DFT results

rVV10 predicts that triclinic C24H16F4I2N2 (space group P-1) (-1.2% uniaxial strain along [010]) has a lattice constant a of 6.943 Å, a lattice constant b of 9.027 Å, a lattice constant c of 10.29 Å, a density of 2.061 g/cm³, a mean distance to the nearest neighbour of 1.244 Å and a shortest distance from C to its first shell of neighbours of 1.088 Å. Measurements on C24H16F4I2N2 (P-1) find a = 6.899, b = 9.007, c = 10.535 Å (single crystal, 173 K, single-crystal X-ray diffraction, on the paper's own axes).
PBEsol gives Al5Ga3P4As4 (space group P1) (-1.5% uniaxial strain along [100]) a lattice constant a of 6.860 Å, a lattice constant b of 7.056 Å, a lattice constant c of 7.294 Å, a density of 4.620 g/cm³, a mean distance to the nearest neighbour of 2.523 Å and a shortest distance from As to its first shell of neighbours of 2.568 Å.
r2SCAN predicts that HfTiRh6In4 (space group Amm2) (-1% biaxial strain in the (001) plane) has a lattice constant a of 6.735 Å, a lattice constant b of 4.339 Å, a lattice constant c of 13.30 Å, a density of 11.13 g/cm³, a mean distance to the nearest neighbour of 2.710 Å and a shortest distance from Rh to its first shell of neighbours of 2.667 Å.
HSE06 gives cubic Co4MgS8Zn (space group F-43m) (-3% biaxial strain in the (111) plane) a lattice constant a of 9.537 Å, a density of 4.463 g/cm³, a mean distance to the nearest neighbour of 2.247 Å, a shortest distance from S to its first shell of neighbours of 2.213 Å, a longest distance from S to its first shell of neighbours of 2.354 Å and a strain normal to the (111) plane of 2.082 %.
HSE06 predicts that orthorhombic ClI2Li3 (space group Imm2) has a lattice constant a of 4.325 Å, a lattice constant b of 13.04 Å, a lattice constant c of 6.024 Å, a density of 3.031 g/cm³ and a mean distance to the nearest neighbour of 2.515 Å.
HSE06 gives RbNa5As2 (space group Immm) (+1% biaxial strain in the (010) plane) a lattice constant a of 5.039 Å, a lattice constant b of 8.917 Å, a lattice constant c of 11.60 Å, a density of 2.233 g/cm³, a mean distance to the nearest neighbour of 3.024 Å and a shortest distance from Rb to its first shell of neighbours of 3.828 Å.
PBEsol gives Pb4SnSe4Te (space group R3m) a lattice constant a of 4.341 Å, a lattice constant c of 53.14 Å, a density of 7.992 g/cm³ and a mean distance to the nearest neighbour of 3.039 Å.
HSE06 gives Cu2ZnSnS4 (space group I-4) (at 16 GPa) a lattice constant a of 5.161 Å, a lattice constant c of 10.37 Å, a density of 5.281 g/cm³, a mean distance to the nearest neighbour of 2.217 Å, a shortest distance from S to its first shell of neighbours of 2.195 Å and a longest distance from S to its first shell of neighbours of 2.337 Å. Measurements on Cu2ZnSnS4 (kesterite, I-4) at ambient pressure find a = 5.427, c = 10.84 Å and a density of 4.56 g/cm³.
PBE predicts that La3Pd2Ni2Zn4 (space group Immm) has a lattice constant a of 4.271 Å, a lattice constant b of 7.288 Å and a lattice constant c of 14.12 Å.
HSE06 gives monoclinic Cd4S3Te3Zn2 (space group Cm) (-1% biaxial strain in the (001) plane) a lattice constant a of 22.55 Å, a lattice constant b of 4.212 Å, a lattice constant c of 6.979 Å, a density of 5.308 g/cm³, a mean distance to the nearest neighbour of 2.539 Å and a shortest distance from S to its first shell of neighbours of 2.444 Å.
r2SCAN gives orthorhombic AsB4PSb2 (space group Amm2) (at 1 GPa) a lattice constant a of 3.489 Å, a lattice constant b of 6.978 Å, a lattice constant c of 9.955 Å, a density of 5.381 g/cm³, a mean distance to the nearest neighbour of 2.082 Å and a mean distance from the B site to its 4 nearest neighbours of 2.146 Å.
HSE06+D3 gives monoclinic Ga4SSeTe2 (space group Pm) (-1% uniaxial strain along [010]) a lattice constant a of 6.708 Å, a lattice constant b of 3.861 Å, a lattice constant c of 8.601 Å, a density of 4.924 g/cm³, a mean distance to the nearest neighbour of 2.460 Å and a shortest distance from S to its first shell of neighbours of 2.345 Å.
r2SCAN gives tetragonal Co10Cu2MoW3 (space group P4/mmm) (at 2.5 GPa) a lattice constant a of 5.165 Å, a lattice constant c of 6.908 Å, a density of 12.29 g/cm³, a mean distance to the nearest neighbour of 2.509 Å, a shortest distance from Co to its first shell of neighbours of 2.504 Å and a longest distance from Co to its first shell of neighbours of 2.585 Å.
r2SCAN predicts that CrVF6 (space group R-3) has a lattice constant a of 4.956 Å, a lattice constant c of 13.41 Å, a density of 3.789 g/cm³ and a mean distance to the nearest neighbour of 1.919 Å.
HSE06 predicts that orthorhombic Br2LiO4Sb3 (space group Amm2) (+2% biaxial strain in the (100) plane) has a lattice constant a of 5.310 Å, a lattice constant b of 5.443 Å, a lattice constant c of 12.63 Å, a density of 5.423 g/cm³, a mean distance to the nearest neighbour of 2.350 Å and a shortest distance from Br to its first shell of neighbours of 3.222 Å.
PBEsol gives RTP (O5PRbTi) (at 2.5 GPa) a lattice constant a of 12.83 Å, a lattice constant b of 6.443 Å, a lattice constant c of 10.48 Å, a density of 3.746 g/cm³, a mean distance to the nearest neighbour of 1.753 Å and a shortest distance from P to its first shell of neighbours of 1.531 Å. In the lab, O5PRbTi (KTP type, Pna21) at ambient pressure shows a density of 3.64 g/cm³. In the lab, O5PRbTi (Pna21) shows a = 12.995, b = 6.518, c = 10.582 Å (diffraction, on the paper's own axes).
HSE06 gives chalcopyrite AgAlSe2 (space group I-42d) a lattice constant a of 6.007 Å, a lattice constant c of 10.97 Å, a density of 4.914 g/cm³, a mean distance to the nearest neighbour of 2.466 Å, a shortest distance from Ag to its first shell of neighbours of 2.673 Å and a longest distance from Ag to its first shell of neighbours of 2.673 Å. In experiments on it, a = 5.968 Å and the density is 5.07 g/cm³ (chalcopyrite, X-ray).
r2SCAN predicts that orthorhombic Ir5W (space group Amm2) (+2.4% biaxial strain in the (100) plane) has a lattice constant a of 4.329 Å, a lattice constant b of 2.824 Å, a lattice constant c of 14.69 Å, a density of 21.16 g/cm³, a mean distance to the nearest neighbour of 2.704 Å and a shortest distance from W to its first shell of neighbours of 2.703 Å.
PBEsol predicts that NpNi2Ge2 (space group P4/mmm) (+0.5% uniaxial strain along [001]) has a lattice constant a of 3.962 Å, a mean distance to the nearest neighbour of 2.476 Å and a longest distance from Ni to its first shell of neighbours of 2.330 Å.
r2SCAN gives monoclinic AlC3Ga2Mn3Sc6 (space group C2/m) a lattice constant a of 9.773 Å, a lattice constant b of 6.411 Å, a lattice constant c of 7.400 Å, a density of 4.650 g/cm³, a mean distance to the nearest neighbour of 2.223 Å and a β of the conventional cell of 101.1 °.
PBEsol gives triclinic Ni3Pd8Pt (space group P1) (-1.6% uniaxial strain along [100]) a lattice constant a of 5.131 Å, a lattice constant b of 5.409 Å, a lattice constant c of 6.932 Å, a density of 12.34 g/cm³, a mean distance to the nearest neighbour of 2.591 Å and a shortest distance from Pt to its first shell of neighbours of 2.563 Å.
r2SCAN+rVV10 predicts that rhombohedral GeSeSnTe (space group R3m) (+2% uniaxial strain along [0001]) has a lattice constant a of 4.171 Å, a lattice constant c of 43.95 Å, a density of 5.986 g/cm³, a mean distance to the nearest neighbour of 2.829 Å, a shortest distance from Te to its first shell of neighbours of 2.826 Å and a longest distance from Te to its first shell of neighbours of 3.371 Å.
PBEsol predicts that Ga3B5N6Sb2 (space group Pm) (at 2.5 GPa) has a lattice constant a of 4.990 Å, a lattice constant b of 5.500 Å, a lattice constant c of 7.017 Å, a density of 5.093 g/cm³, a mean distance to the nearest neighbour of 1.618 Å and a shortest distance from B to its first shell of neighbours of 1.384 Å.
r2SCAN predicts that tetragonal AuIr2Zr (space group P4/mmm) (+2% uniaxial strain along [001]) has a lattice constant a of 4.067 Å, a lattice constant c of 3.946 Å, a density of 17.11 g/cm³, a mean distance to the nearest neighbour of 2.833 Å, a shortest distance from Ir to its first shell of neighbours of 2.833 Å and a longest distance from Ir to its first shell of neighbours of 2.876 Å.